First-principles data

Within PET-OMat-S+D3(BJ) (machine-learned potential), a two-dimensional structure of BN (boron nitride) (remark: without LO-TO splitting) is found to have a highest zone-center phonon of 1345 cm-1. CdHgTe2 (No. 156) (at 1 gigapascals) was studied in MACE-MPA-0+D3(BJ) (machine-learned potential) (remark: without LO-TO splitting), where its highest zone-center phonon equals 144 cm-1. GaAlAsSb (No. 160) was studied in PBE+D4 (remark: without LO-TO splitting), where its highest zone-center phonon equals 363 cm-1. Within GGA-PBE, LuIn3 (No. 221) (remark: without LO-TO splitting) is found to have a highest zone-center phonon of 135 cm-1. Within GGA-PBE, Hg2ZnS2Se (No. 156) (-2% uniaxial deformation along [1-100]) (remark: without LO-TO splitting) is found to have a highest zone-center phonon of 274 cm-1. TiVMoC2 (R3m) was studied in PET-OMAD-S (machine-learned potential) (remark: without LO-TO splitting), where its highest zone-center phonon equals 695 cm-1. Ca4PBiO (I4mm) was studied in GGA-PBE (remark: without LO-TO splitting), where its highest zone-center phonon equals 353 cm-1. Within MACE-MPA-0 (machine-learned potential), GaBP2 (No. 160) (-1% uniaxial deformation along [0001]) (remark: without LO-TO splitting) is found to have a highest zone-center phonon of 559 cm-1. KInS2 (No. 166) was studied in GGA-PBE (remark: without LO-TO splitting), where its highest zone-center phonon equals 271 cm-1. Within PET-OMat-S (machine-learned potential), NbMo2 (P-3m1) (+1.5% shear strain between [1-100] and [0001]) (remark: without LO-TO splitting) is found to have a highest zone-center phonon of 232 cm-1. tetragonal SrTiO3 (I4/mcm) (-3% biaxial strain in the (001) plane, other dimensions held) was studied in rigid-ion Morse (force field) (remark: doubtful; without LO-TO splitting), where its highest zone-center phonon equals 776 cm-1. When unstrained SrTiO3 (cubic perovskite, Pm-3m) is measured, the highest zone-centre phonon is 546.1 cm⁻¹ (single crystal, 300 K, FTIR reflectivity). AlN (aluminum nitride) (ε = +3.6% along [11-20], all other strain components zero) was studied in GGA-PBE (remark: without LO-TO splitting), where its highest zone-center phonon equals 685 cm-1. When AlN (F-43m) is measured, the highest zone-centre phonon is 646 cm⁻¹ (film, infrared spectroscopic ellipsometry). Within MACE-MPA-0 (machine-learned potential), Ta3W2N5 (No. 38) (remark: without LO-TO splitting) is found to have a highest zone-center phonon of 492 cm-1. Within MACE-MPA-0+D3(BJ) (machine-learned potential), a two-dimensional structure of GaTe (gallium telluride) (both in-plane lattice constants changed by +1.5%) (remark: without LO-TO splitting) is found to have a highest zone-center phonon of 244 cm-1. Within GGA-PBE, zinc-blende ZnS (No. 216) (-0.8% uniaxial deformation along [110]) (remark: without LO-TO splitting) is found to have a highest zone-center phonon of 264 cm-1. Experimentally, unstrained ZnS (F-43m) has a highest zone-centre phonon of 277 cm⁻¹ (Raman scattering at room temperature). Within MACE-MPA-0 (machine-learned potential), ZrNbN2 (No. 123) (remark: without LO-TO splitting) is found to have a highest zone-center phonon of 425 cm-1. TiCo6Ge3Si3 (No. 156) was studied in MACE-MPA-0 (machine-learned potential) (remark: without LO-TO splitting), where its highest zone-center phonon equals 415 cm-1. Sr2SnTiO6 (No. 87) was studied in GGA-PBE (remark: without LO-TO splitting), where its highest zone-center phonon equals 753 cm-1. Within GGA-PBE, a two-dimensional structure of HfPtS4 (remark: without LO-TO splitting) is found to have a highest zone-center phonon of 330 cm-1. CdO (cadmium oxide) (No. 129) was studied in r2SCAN+rVV10 (remark: without LO-TO splitting), where its highest zone-center phonon equals 463 cm-1. When CdO (rocksalt, Fm-3m) is measured, the highest zone-centre phonon is 262 cm⁻¹ (infrared measurements). Cd2SeS (No. 115) was studied in GGA-PBEsol (remark: without LO-TO splitting), where its highest zone-center phonon equals 251 cm-1. GaAlP2 (P-4m2) (+0.8% uniaxial strain along [100]) was studied in GGA-PBE (remark: without LO-TO splitting), where its highest zone-center phonon equals 423 cm-1. Cs2O (cesium oxide) (No. 166) (+1.5% uniaxial deformation along [1-100]) was studied in GGA-PBE (remark: without LO-TO splitting), where its highest zone-center phonon equals 269 cm-1. Within r²SCAN, HfGeO4 (hafnium germanate) (No. 65) (fixed TiGeO4 cell) (remark: without LO-TO splitting) is found to have a highest zone-center phonon of 950 cm-1. Within GGA-PBE, CsLi3S2 (No. 164) (remark: without LO-TO splitting) is found to have a highest zone-center phonon of 658 cm-1. Within MACE-MPA-0 (machine-learned potential), NaSr2AsCl2 (No. 187) (remark: without LO-TO splitting) is found to have a highest zone-center phonon of 203 cm-1. NiMn2Se4 (No. 227) was studied in SevenNet-l3i5 (machine-learned potential) (remark: without LO-TO splitting), where its highest zone-center phonon equals 344 cm-1. Within MACE-MPA-0 (machine-learned potential), La2ZnZr3O10 (I-4m2) (remark: without LO-TO splitting) is found to have a highest zone-center phonon of 680 cm-1. Within GGA-PBE, AlBN2 (No. 160) (remark: without LO-TO splitting) is found to have a highest zone-center phonon of 1006 cm-1. Within GGA-PBEsol, TaMoN2 (No. 187) (remark: without LO-TO splitting) is found to have a highest zone-center phonon of 586 cm-1. β-gallium(II) sulfide ((0001) in-plane biaxial strain of -1.5%) was studied in PBEsol+D3(BJ) (remark: without LO-TO splitting), where its highest zone-center phonon equals 389 cm-1. Experiment gives unstrained GaS (layered hexagonal, P63/mmc) a highest zone-centre phonon of 359 cm⁻¹ (Raman spectroscopy). Within PET-OMat-S (machine-learned potential), TaTi2Al6 (No. 21) (remark: without LO-TO splitting) is found to have a highest zone-center phonon of 335 cm-1.